Calculated properties

LiSn (Fd-3m, #227) / r²SCAN / volume 23.1 Å³ per atom [experimental value: LiSn (P2/m): volume = 20.53 Å³/atom (diffraction)]
IrBS3 (C2/c, #15) / r²SCAN / volume 15.1 Å³ per atom
Be2PF (R-3m, #166) / r²SCAN / net moment 0.00 μB per atom
Sr8Cu4Mn3O20 (P4/mmm, #123) / r2SCAN+rVV10 / density 5.46 g/cm³ / energy above competing phases 129 meV/atom / cohesive energy 5.03 eV/atom / states at Fermi level 0.19 per eV per atom
Li2Ca5B2N6 (C2, #5) / a learned potential, on a structure that the potential relaxed and DFT didn't / volume by a learned potential, on a structure that it relaxed and DFT didn't 13.48 Å³ per atom / formation energy by a learned potential, on a structure that it relaxed and DFT didn't -1.046 eV per atom / energy above rivals by a learned potential, on a structure that it relaxed and DFT didn't 37 meV per atom
ordered Cs0.5Na0.5Cl (R-3m, #166) / GGA-PBE / net moment 0.00 μB per atom
Te2S (C2, #5) / r2SCAN+rVV10 / volume 30.0 Å³ per atom
MgReO3 (R3c) / a study of an altermagnet's splitting in HSE06 (with r2SCAN's k-mesh correction) (remark: from a coarse k-mesh) / mean altermagnetic splitting in HSE06 0.043 eV
BeMnCl4 (I-42m, #121) / r2SCAN+U / density 2.11 g/cm³
ZrBe4C3 (R-3m, #166) / GGA-PBE / density 4.01 g/cm³ / energy above competing phases 54 meV/atom / cohesive energy 5.92 eV/atom / states at Fermi level 0.08 per eV per atom
O'3-NaNiO2 (C2/m, #12) / GGA-PBE / largest atomic moment 0.71 μB / magnetisation 0.00 T / lead of parallel spins over the best other order -1 meV per magnetic atom [experimental value: ordered moment = 1 μB (monoclinic Jahn-Teller distorted layered structure, powder, for Ni, neutron diffraction)]
Ac2Cu2O5 (Pmmm, #47) / HSE / net moment 0.00 μB per atom
FeAl(BO3)2 (R-3, #148) / r2SCAN+U / bulk modulus 211 GPa
Cs2KGaP2 (Ibam, #72) / r²SCAN / volume 32.8 Å³ per atom
Y2In3N5 (Cmc2_1, #36) / r²SCAN / volume 16.5 Å³ per atom
AcICl3 (P-1, #2) / r2SCAN+rVV10 / density 5.00 g/cm³ / energy above competing phases 61 meV/atom / cohesive energy 4.15 eV/atom
chalcopyrite ZnSiSb2 / r²SCAN / volume 27.5 Å³ per atom
ScCrS3 (R3c, #161) / r²SCAN / volume 19.1 Å³ per atom
MnSi(BO3)2 (R-3, #148), u: 6.8, double counting: following, kelvin: 600 / PBEsol+DMFT at 600 K with U = 6.8 eV and no U on the anions, paramagnetic / paramagnet's gap by DMFT 4.9 eV / paramagnet's largest lasting local moment along one axis by DMFT 4.8 μB / largest instantaneous local moment along one axis by DMFT 4.86 μB
GaGeAsSe (P-3m1, #164) / r2SCAN+rVV10 / energy of formation -0.34 eV per atom
ZrI2 (P31m, #157) / r2SCAN+D3 / volume 33.1 Å³ per atom [experimental value: ZrI2 (P21/m): volume = 31.61 Å³/atom (diffraction)]
LaY2Ge6 (P-4m2, #115) / r²SCAN / net moment 0.00 μB per atom
NaAuTe (P63/mmc) / r2SCAN+rVV10 / volume 25.7 Å³ per atom [experimental value: volume = 25.54 Å³/atom (diffraction)]
LaMn4Sn2 (P4_2/mnm, #136), double counting: fixed, kelvin: 600 / PBEsol+DMFT at 600 K with a fixed double counting / magnetic ions' share of the states at the poorer edge of the gap by DMFT, taken as 0 if there is no gap or a wide band sets it 0.0 %
Li3CeAl6 (P6/mmm, #191) / GGA-PBE / net moment 0.00 μB per atom
CsCu(BF4)F2 (Cmcm) / r²SCAN / density 3.60 g/cm³ / energy above competing phases 48 meV/atom / cohesive energy 4.52 eV/atom
Fe2O3 (P6/mmm, #191) / GGA-PBE / density 2.32 g/cm³ / energy above competing phases 289 meV/atom / cohesive energy 4.83 eV/atom / states at Fermi level 0.50 per eV per atom [experimental value: Fe2O3 (hematite, R-3c): density = 5.26 g/cm³ (specific gravity); Fe2O3 (hexagonal, R-3c): cohesive energy = 4.9479 eV per atom (0 K)]
SrRu6As4 (P-6m2, #187) / GGA-PBE / density 9.41 g/cm³ / energy above competing phases 97 meV/atom / cohesive energy 5.22 eV/atom / states at Fermi level 0.52 per eV per atom
La2GaAlO6 (R-3, #148) / DD-r2SCANH with spin-orbit coupling / excess of the least direct gap over the band gap by DD-r2SCANH 0.05 eV
NaGaTi2O6 (Amm2, #38), ISPIN = 1 / r²SCAN / volume 12.4 Å³ per atom
V3Si (P6_3/mmc, #194) / GGA-PBE / density 5.67 g/cm³ / energy above competing phases 176 meV/atom / cohesive energy 5.47 eV/atom / states at Fermi level 1.28 per eV per atom [experimental value: V3Si (A15, Pm-3n): density = 5.67 g/cm³ (fast-neutron irradiated, hydrostatic weighing)]
Cs5PdP2 (Cmcm, #63) / r²SCAN / density 2.85 g/cm³ / energy above competing phases 54 meV/atom / cohesive energy 2.14 eV/atom / states at Fermi level 0.66 per eV per atom